Computed values

1. BeNaAgSiSe4 (C2): PET-OMat-S (machine-learned potential) cell volume per atom 23.6 A^3/atom
2. C6Al2Cl10N2S4 (P-1), uniaxial [001] strain of +2%: rVV10 cell volume per atom 21.7 A^3/atom; vs experiment: unstrained C6Al2Cl10N2S4 (P-1): volume = 22.63 Å³/atom (293 K, diffraction)
3. intermetallic FeCo3Zn4 (P4/mmm), (001) in-plane biaxial strain of -1.5%: r2SCAN cell volume per atom 12.1 A^3/atom
4. intermetallic W7Co6 (R-3m), (10-10) in-plane biaxial strain of -2.4%: r2SCAN cell volume per atom 12.7 A^3/atom
5. Ga2AlAs2Sb (P3m1): GAM cell volume per atom 26.8 A^3/atom
6. TaW2 (Fd-3m): LDA cell volume per atom 16.7 A^3/atom
7. intermetallic Sc4RhAu2Ga (R-3m): PBEsol cell volume per atom 18.1 A^3/atom
8. Sn3Zn3SeTe5 (P2/m): PBEsol cell volume per atom 25.9 A^3/atom
9. Co4CuIn5 (P4/mmm): PBEsol cell volume per atom 14.9 A^3/atom
10. intermetallic AuAg4Zn4 (I4/mmm): r²SCAN+D3(BJ)-ATM+SOC cell volume per atom 15.6 A^3/atom
11. FeTi2S4 (iron titanium sulfide) (F-43m): PET-OMat-S (machine-learned potential) cell volume per atom 17.9 A^3/atom
12. intermetallic MgTaPt2 (Fm-3m): HSE06 cell volume per atom 16.2 A^3/atom
13. Ag2CuAl4 (R3m), -3% biaxial strain in the (0001) plane: LDA cell volume per atom 14.5 A^3/atom
14. AgCa2GaTe4 (I-42m): N12 cell volume per atom 36.4 A^3/atom
15. In4PAsSb2 (Amm2), external pressure of 1 GPa: TPSS cell volume per atom 31.0 A^3/atom
16. UPd2Ge2 (uranium palladium germanide) (I4/mmm): HSE06 (remark: not the ground state; doubtful) cell volume per atom 18.7 A^3/atom